Computed values

We ran HSE06 hybrid DFT on Mg3Hf2 in R-3m and found that its volume is 23.0 Å^3/atom.

When CsNa2CuS2 in I4/mmm is calculated with PET-OMat-S (machine-learned potential), the volume is 28.5 Å^3/atom.

When Bi₂GaInS₂ in No. 8 is calculated with BEEF-vdW, the volume is 31.8 Å^3/atom.

When HSeTl in No. 2 is calculated with HSE06+D3, the volume is 26.1 Å^3/atom.

When As₆Ga₅In₃P₂ in No. 160 (under 3 GPa pressure) is calculated with MACE-MPA-0 (machine-learned potential), the volume is 24.1 Å^3/atom.

When Ba₂O₅Sc₂ in No. 12 is calculated with SevenNet-l3i5 (machine-learned potential), the volume is 17.2 Å^3/atom.

We ran DFT (PBEsol) on MgO₃Si in No. 155 (under 6 GPa pressure) and found that its volume is 8.5 Å^3/atom. When MgO3Si (Pbca) at ambient pressure is measured, the volume is 10.41 Å³/atom (diffraction).

When AsBiY₂ in No. 129 is calculated with PET-MAD-S 1.6 (machine-learned potential), the volume is 32.2 Å^3/atom.

We ran DFT-LDA on GaAlN2 in R-3m (+2.25% uniaxial strain along [0001]) and found that its volume is 8.9 Å^3/atom.

When S₂SeTeTi₂ in No. 156 is calculated with DFT-LDA, the volume is 19.6 Å^3/atom.

When AgZr2Sn in I4/mmm is calculated with MACE-MPA-0 (machine-learned potential), the volume is 21.0 Å^3/atom.

We ran r2SCAN meta-GGA on Cd₅Se₄Te in No. 166 and found that its volume is 24.0 Å^3/atom.

When Cd₃Mg₂S₄Se in No. 44 (ε_biax = +1.5% in the (001) plane) is calculated with BLYP, the volume is 27.3 Å^3/atom.

We ran r2SCAN meta-GGA on Ag₂As₂LaSr in No. 164 and found that its volume is 24.5 Å^3/atom.

When CaP₂Ru₂ in No. 69 is calculated with DFT (PBEsol) (remark: doubtful: it relaxed to a cell whose proportions differ from the given one's by over 8%), the volume is 15.7 Å^3/atom.

When AgAlO₂ in No. 194 is calculated with TPSS, the volume is 11.2 Å^3/atom. Experiment gives it a volume of 11.09 Å³/atom (diffraction).

When YIn2BiSeS3 in Pm is calculated with PET-OMAD-S (machine-learned potential), the volume is 25.7 Å^3/atom.

When beta-GeTe is calculated with DFT-LDA, the volume is 25.0 Å^3/atom. Measurements on it find a volume of 27.16 Å³/atom (diffraction).

When AlSiY in No. 63 is calculated with r2SCAN+D3(BJ), the volume is 21.6 Å^3/atom. Experimentally, it has a volume of 19.57 Å³/atom (diffraction).

We ran r2SCAN meta-GGA on ZnHgO2 in C2/c (-1.5% biaxial strain in the (001) plane) and found that its volume is 13.1 Å^3/atom.

When AgCuSSiTe₃Zn in No. 1 is calculated with optB88-vdW, the volume is 26.4 Å^3/atom.

When AlLaTe₂ in No. 6 (under uniaxial strain of -1.2% in the [001] direction) is calculated with DFT (PBEsol), the volume is 28.0 Å^3/atom.

We ran HSE06 hybrid DFT on CrMoRuZr in No. 99 and found that its volume is 15.3 Å^3/atom.

We ran GAM on AuCuSn in No. 216 and found that its volume is 22.4 Å^3/atom.

We ran PET-OMAD-S (machine-learned potential) on NbCo2Cu in Fm-3m (+0.75% biaxial strain in the (001) plane) and found that its volume is 12.1 Å^3/atom.

When Al₃VZr₂ in No. 166 (under uniaxial strain of +1.2% in the [0001] direction) is calculated with r2SCAN meta-GGA, the volume is 17.8 Å^3/atom.

When AlCuRhSc in No. 216 is calculated with r2SCAN meta-GGA, the volume is 14.9 Å^3/atom.

When MgPd₂Pt in No. 123 is calculated with r2SCAN meta-GGA, the volume is 15.2 Å^3/atom.

We ran r2SCAN meta-GGA on As₂CuMg₂O₈ in No. 2 and found that its volume is 11.9 Å^3/atom.

We ran HSE06+D3(BJ) on BiF₅N₂ in No. 71 and found that its volume is 18.3 Å^3/atom.

When HfO₄Pb in No. 88 is calculated with rev-vdW-DF2, the volume is 12.1 Å^3/atom.

When Al₃Ga₂P₂Sb₃ in No. 160 is calculated with HSE06 hybrid DFT, the volume is 25.4 Å^3/atom.